Simulation summary

Within PBE+U, LiPCrO4 [Pnma] is found to have a heat of formation of -2.6 eV atom⁻¹.

monoclinic V₂TaTiC₄ [No. 13] (+0.75% biaxial strain in the (100) plane) was studied in GFN1-xTB (tight binding) (remark: doubtful: it relaxed to a cell whose proportions differ from the given one's by over 8%), where its volume per atom equals 8 A^3/atom.

Within PBEsol, wurtzite GaSb [P63mc] (at 2 GPa) (remark: doubtful: the gap is so narrow that the bands may be crossed or inverted) is found to have a calculated smallest direct gap of 0.136 eV. Experiment gives GaSb (P63mc) a band gap of 0.84 eV (nanostructure, monochromated valence EELS onset).

Within PET-OMAD-S (machine-learned potential), trigonal Al₂CS [No. 156] is found to have a heat of formation of -0.4 eV atom⁻¹.

monoclinic AlInGa₄P₄As₂ [No. 8] (+1% biaxial strain in the (100) plane) was studied in HSE06, where its calculated smallest direct gap equals 1.972 eV.

CoInCu [P3m1] was studied in optB88-vdW, where its volume per atom equals 16 A^3/atom.

Tl [P63/mmc] was studied in PET-MAD-S 1.6 (machine-learned potential), where its C11 equals 12.68 GPa, its C12 equals 46.19 GPa, its C13 equals 21.07 GPa, its C33 equals 37.86 GPa and its C44 equals 0.26 GPa. When it is measured, the C11 is 40.8 GPa (single crystal, 300 K), the C12 is 35.4 GPa (single crystal, 300 K), the C13 is 29 GPa (single crystal, 300 K), the C33 is 52.8 GPa (single crystal, 300 K, ultrasonic pulse-echo) and the C44 is 7.2 GPa (hexagonal, single crystal, 298 K).

monoclinic In₂Al₃NP₄ [No. 8] (-1% biaxial strain in the (010) plane) was studied in PBEsol (remark: doubtful), where its CBM effective mass equals 0.18 m0.